Simulation summary

SrCaLi in #129 | HSEsol | lowest optical phonon at the zone centre (negative if imaginary): 62.60 cm⁻¹
ZrPd2Zn in #194 | optB86b-vdW | calculated band gap: 0.00 eV
Rb2AuF in #63 | DFT-r2SCAN | calculated band gap: 0.47 eV
C in Fd-3m, -1.2% uniaxial strain along [111] | DFT-PBEsol | lowest optical phonon at the zone centre (negative if imaginary): 1313 cm⁻¹ | mean lattice thermal conductivity at 300 K: 2457 W/(m K) | lattice thermal conductivity across the c axis at 300 K: 2425 W/(m K) | lattice thermal conductivity along the c axis at 300 K: 2522 W/(m K) | mean lattice thermal conductivity at 300 K with a single isotope of each element: 3366 W/(m K); vs observed: unstrained C (diamond, Fd-3m): thermal conductivity = 2000 W/(m K) (293 K), thermal conductivity = 2000 W/(m K), thermal conductivity = 2000 W/(m K) (type I)
stannite silver zinc tin sulfide | CHGNet 0.3.0 (machine-learned potential) | volume: 23.6 Å³/atom
ScRhZn3Cd in #160 | DFT-PBEsol | mean electron mass: 1.18 m_e
chalcopyrite magnesium silicon phosphide, at a pressure of 1 GPa | DFT-r2SCAN | lattice constant a: 5.697 Å | lattice constant c: 10.12 Å | density: 2.313 g/cm³ | mean distance to the nearest neighbour: 2.314 Å | shortest distance from Mg to its first shell of neighbours: 2.530 Å | longest distance from Mg to its first shell of neighbours: 2.530 Å; vs observed: MgSiP2 (I-42d) at ambient pressure: a = 5.72, c = 10.11 Å; MgSiP2 (chalcopyrite, I-42d) at ambient pressure: density = 2.296 g/cm³ (X-ray)
La4N2O3 in #12 | DSH+SOC | calculated band gap: 3.21 eV
YHfGa6 in #123 | DFT-PBEsol (remark: without LO-TO splitting) | top optical phonon: 223 cm-1
orthorhombic yttrium orthoaluminate, -2.4% biaxial strain in (001), no Poisson relaxation | DFT-HSE06 | calculated band gap: 7.24 eV
MnGaSn in #107, biaxial ε∥ = +0.5%, (001) plane | DFT-r2SCAN | lattice constant a: 3.540 Å | lattice constant c: 8.894 Å | density: 7.251 g/cm³ | mean distance to the nearest neighbour: 2.837 Å | shortest distance from Ga to its first shell of neighbours: 2.830 Å | longest distance from Ga to its first shell of neighbours: 2.969 Å
Ta3RuCd2 in #123 | DFT-HSE06 | density of states within about 0.2 eV of the Fermi level: 0.533 states/eV per atom
Ag2CuPS4 in #82 | DFT-PBEsol (remark: doubtful: two programs disagree under PBEsol) | transverse speed of sound in a polycrystal: 1.840 km/s | elastic Debye temperature: 231.4 K
MgAuPdZn in #216 | DFT-r2SCAN | energy of formation: -0.54 eV/atom
RhAl4 in #166 | DFT-PBEsol (remark: without LO-TO splitting) | top optical phonon: 374 cm-1
tetragonal CHN in #107 | rVV10 | lowest optical phonon at the zone centre (negative if imaginary): 215.4 cm⁻¹